crystal  space group  expt.  theory  remark  result
cubic Fe4CaSb12  Im-3  -  DFT (PBEsol)  -  magnetic moment per atom 0.12 μB per atom
AlCaLiF6 (LiCAF)  -  Young's modulus = 96 GPa (trigonal, 300 K)  AM05  -  aggregate shear modulus 36.5 GPa; Young's modulus (isotropic average) 92.6 GPa; isotropic transverse contraction ratio 0.268; stiffness matrix element C11 112 GPa; stiffness matrix element C12 38.6 GPa; stiffness matrix element C13 48.2 GPa
tetragonal ZnLa2BaO5  I4/mcm  -  DFT (r2SCAN)  of the electrons alone, at long wavelengths  birefringence 0.0296
cubic ZrBaO3  Pm-3m  static permittivity = 43 (cubic perovskite)  PBE0  -  εs 53.7
defect chalcopyrite Ga2HgS4  I-4  smallest direct gap = 2.84 eV (thiogallate, 300 K, optical)  DFT (LDA)  -  calculated minimum vertical gap between the valence and conduction bands 1.59 eV
ZnB12O14(OH)10  P21/c  volume = 8.94 Å³/atom (296 K, diffraction)  HSEsol  -  atomic volume 8.8 Å³ per atom
C15 Fe2Zr  -  a = 7.074 Å (C15 Laves, polycrystal, X-ray diffraction)  DFT (PBE)  -  a-axis lattice constant 7.029 Å
chalcopyrite CdGeP2  -  formation enthalpy = -0.252 eV/atom  DFT (PBE)  -  formation energy -0.12 eV per atom
Sm-211 (CuSm2BaO5)  -  static permittivity = 19.6 (ceramic, at 11.36 GHz)  r²SCAN, with HSE06's ε∞  -  εs 19.0
monoclinic TaCl4  C2/m  volume = 24.57 Å³/atom (diffraction)  optB86b-vdW  -  atomic volume 24.4 Å³ per atom
triclinic Fe2B2O5  P-1  -  r²SCAN+rVV10  -  formation energy -2.02 eV per atom
hexagonal Be  P63/mmc  -  OFR2  the same as without the splitting, since it has no polar mode  highest Γ-point phonon frequency including LO-TO splitting 707 1/cm